Calculated properties

With PBE, we obtain for scandium tantalate in P2_1/c a calculated Eg^dir of 3.701 eV.
Calculations on Ba2TiRuO6 in Fm-3m with PBE yield a volumetric mass density of 6.632 g/cm^3, a mean nearest-neighbour distance of 2.171 Å, a cell parameter a of 8.043 Å and a mean Ba-site bond distance (CN = 12) of 2.844 Å.
Calculations on a freestanding sheet of Sb2Se2Te (in-plane strain: +3%, biaxial) with PBEsol (remark: doubtful) yield an ionisation energy of 5.7 eV.
Calculations on Ge2Ga2Te5 in P-3m1 (pressure: 3 GPa) with rVV10 yield a V/N of 27 Å3/atom.
With CHGNet 0.3.0 (machine-learned potential), we obtain for Ti3Co3Si2Ge in P-6 (-1% biaxial strain in the (0001) plane) a V/N of 13 Å3/atom.
With LAK, we obtain for lanthanum silver oxysulfide in P3m1 (shear strain of +6.75% between the [1-100] and [0001] directions) a calculated Eg^dir of 0.342 eV.
With rev-vdW-DF2, we obtain for the lead rhenium selenide PbReSe4 in P3m1 (pressure: 0.5 GPa) a cell parameter a of 3.705 Å, a cell length c of 11.81 Å, a volumetric mass density of 8.386 g/cm^3, a mean nearest-neighbour distance of 2.690 Å and a mean Pb-site bond distance (CN = 6) of 2.816 Å.
Calculations on In7GaAsSb7 in R3m with PET-OMat-S (machine-learned potential) yield a V/N of 35 Å3/atom.
With PBEsol, we obtain for pyrochlore ytterbium titanate a lowest zone-center optical phonon frequency (negative if imaginary) of 10.00 cm⁻¹, an ε∞ (isotropic average) of 6.014, a mean long-wavelength refractive index of 2.452 and a refractive index difference ne − no of 0.000.
With SCAN, we obtain for a freestanding sheet of arsenic trisulfide (ΔL/L0 = +2% along the in-plane direction orthogonal to a shortest lattice vector, other dimensions clamped) an E_vac − E_CBM of 3.8 eV.
With PBEsol, we obtain for the hafnium zirconium tin selenide HfZrSn2Se8 in C2 (remark: doubtful) a hole effective mass mh* harmonically averaged over directions of 0.632 m_e.
With PET-OMat-S (machine-learned potential), we obtain for Ti2NbMoSi8 in Pmm2 a V/N of 14 Å3/atom.
With PBE, we obtain for the tantalum tin oxide Ta3SnO6 in P6_3/mcm (remark: doubtful) a density of states N(E) averaged over approximately EF ± 0.4 eV of 0.231 states/eV per atom.
With PET-OMat-S (machine-learned potential), we obtain for a sheet of RuFeBr6 (+0.8% biaxial strain in its plane) a strain energy of 1.113 meV per atom and a mean normal membrane stress (tension positive) of -0.358 N/m.
With rev-vdW-DF2, we obtain for CoGeH3 in Cmcm a volumetric mass density of 4.977 g/cm^3, a mean nearest-neighbour distance of 1.434 Å, a cell parameter a of 3.146 Å, a lattice parameter b of 12.82 Å, a cell length c of 4.451 Å and a mean Ge-site bond distance (CN = 3) of 2.227 Å.
With GW (G₀W₀@PBE), we obtain for beta-silicon carbide a calculated bandgap of 2.1 eV. Experimentally, SiC (F-43m) has a band gap of 2.36 eV (3C, 298 K).
With PBE, we obtain for the manganese aluminum carbide Mn3AlC in Pm-3m (-0.8% axial strain in the [110] direction) a density of states N(E) averaged over approximately EF ± 0.2 eV of 0.761 states/eV per atom, an electron spin polarization in an energy window around EF of -41.98 %, a maximum site-projected spin moment of 1.349 Bohr magnetons, a strain energy of 0.687 meV per atom and a σ_uniaxial (tensile > 0) of -2.490 GPa. In the lab, unstrained Mn3AlC (perovskite type, Pm-3m) shows an ordered moment of 1.25 μB (for Mn).
Calculations on Ca3SbPO8 in R3m (keeping the Ca3AsPO8 lattice) with PBE yield a CBM effective mass of 0.45 m_e.
Calculations on TiSi2O6 in C222 ((100)-plane biaxial strain: +2.4%) with LDA (remark: doubtful) yield a hole effective mass mh* harmonically averaged over directions of 1.971 m_e.
With PBE, we obtain for the tantalum niobium oxide TaNbO5 in I4mm (pressure: 4 GPa) a V/N of 19 Å3/atom.
With PBEsol, we obtain for a freestanding sheet of TiMoSe3Te a mean nearest-neighbour distance of 2.555 Å, a thickness between the outermost atoms of 3.525 Å, a cell parameter a of 3.375 Å, a lattice parameter b of 5.909 Å and a mean Ti-site bond distance (CN = 6) of 2.578 Å.
Calculations on wurtzite CuCl in P63mc (-2% uniaxial strain along [1-100]) with PBE+D3(BJ) yield a V/N of 19 Å3/atom. As measured, unstrained CuCl (P63mc) has a volume of 21.25 Å³/atom (diffraction).
With GW (G₀W₀@PBE), we obtain for MoSeTe in P-6m2 (+0.75% axial strain in the [1-100] direction) a calculated bandgap of 0.9 eV.
With PBEsol, we obtain for the scandium aluminum nitride ScAlN2 in P4/mmm a bulk elastic modulus of 227 GPa.
Calculations on MgLi2SiS4 in Pmn21 with PET-OMat-S (machine-learned potential) yield a bulk elastic modulus of 41 GPa.
With PBEsol, we obtain for L12 Ni3Ga a V/N of 11 Å3/atom.
Calculations on the Nb-Zn compound Nb3Zn in Pmm2 with PBEsol yield a density of states N(E) averaged over approximately EF ± 0.2 eV of 0.980 states/eV per atom.
With PBEsol, we obtain for the cadmium zinc oxide CdZn6O7 in Imm2 a calculated Eg^dir of 0.339 eV.
With PBE, we obtain for Al2NP in R3m ([0001] axis strained by -2.25%, remaining dimensions unchanged) (remark: without LO-TO splitting) an ω_max(Γ) of 660 cm⁻¹.
With LAK, we obtain for the yttrium lutetium oxide YLuO3 in P3m1 a hole effective mass mh* harmonically averaged over directions of 0.958 m_e.
With r2SCAN+rVV10, we obtain for the lutetium gallium aluminum oxide LuGaAl2O6 in Cm (remark: doubtful: it includes the strain energy of another functional's geometry) an E_f of -3.2 eV atom⁻¹.
With r2SCAN+D4, we obtain for Rb4Br3Cl in Im-3m a CBM effective mass of 0.34 m_e.